DFT results

- B20 NiSi (P213), +2.4% uniaxial strain along [001]: DFT-r2SCAN (remark: without LO-TO splitting) top zone-centre optical mode 392 1/cm; vs experimental value: NiSi (Pnma): highest zone-centre phonon = 398 cm⁻¹ (film, Raman scattering at room temperature)
- Hf3Rh2Cu (P4/mmm): DFT-HSE06 (remark: without LO-TO splitting) top zone-centre optical mode 161 1/cm
- Ru2CuNi (P4mm): MACE-MPA-0 (machine-learned potential) lowest Γ-point phonon frequency excluding acoustic modes (imaginary reported as negative) 124.0 1/cm
- Sr2Ag2AsPO8 (Amm2), -2% uniaxial strain along [010]: DFT-r2SCAN energy difference ΔE with respect to the unstrained lattice 1.769 meV per atom, axial stress under uniaxial loading (tensile positive) -1.905 GPa
- Hf2Nb2In (I4/mmm): r2SCAN+SOC density of states N(E) averaged over approximately EF ± 0.2 eV 0.843 states/eV per atom
- Cs2Sn2Cl5I (Amm2), +2% biaxial strain parallel to (001), zero out-of-plane strain: M06-2X calculated direct band gap 4.408 eV
- Ta5Rh (P4/mmm): DFT-HSE06 (remark: doubtful: it includes the strain energy of another functional's geometry) ΔHf -0.25 eV per atom
- NbPdSi (Pnma), using the HfPdSi cell parameters: DFT (LDA) density of states N(E) averaged over approximately EF ± 0.4 eV 0.605 states/eV per atom
- TaAu (Pmmn): DFT-r2SCAN V/N 17.6 Å³/atom
- ZrGeO4 (I41/amd): optB88-vdW ΔHf -2.74 eV per atom
- Ca2LaYZn2 (Pm): vdW-DF3-opt2 calculated band gap Eg 0.00 eV
- Li2ZnScInSe4S (Cm): DFT-PBEsol B0 39 GPa
- RbNaLi2Se2 (P4mm): WC calculated band gap Eg 1.96 eV
- W3NbSi8 (P4/mmm): AM05 (remark: doubtful: it includes the strain energy of another functional's geometry) ΔHf -0.53 eV per atom
- In4B3Sb3As4 (R3m): PET-OMat-S (machine-learned potential) ΔHf 0.28 eV per atom
- RbCa2BO3Br2 (R32): DFT-PBEsol electron effective mass m* 0.50 m_0
- Y2MoAl3 (R-3m): DFT-r2SCAN ΔHf -0.44 eV per atom
- Zn2Sb (P63/mmc): DFT-PBEsol lowest Γ-point phonon frequency excluding acoustic modes (imaginary reported as negative) 30.04 1/cm
- KGaH (R-3m): OFR2 ΔHf -0.23 eV per atom
- YPt2Li (I4/mmm): M06-SX calculated band gap Eg 0.00 eV
- TiZrSnC (P63mc), using the ScZrSnC cell parameters: DFT-PBEsol phonon resistivity ρph perpendicular to c at T = 300 K 17.50 uOhm cm, c-axis resistivity due to electron-phonon scattering at 300 K 56.77 uOhm cm, λep 0.369, electron mean free path λ (300 K) 6.512 nm
- Cs2NaAlCl6 (Fm-3m): DFT-r2SCAN mass per unit volume 3.220 g/cm3, average nearest-neighbor distance 2.652 Å, a-axis lattice constant 10.29 Å, mean distance d_avg of the 6 nearest atoms from the Na site 2.799 Å
- SnGe3Se2Te2 (R3m): HISS calculated band gap Eg 0.78 eV
- BaMnSO (P21/m), +1% equibiaxial strain in (010): DFT-HSE06 V/N 20.7 Å³/atom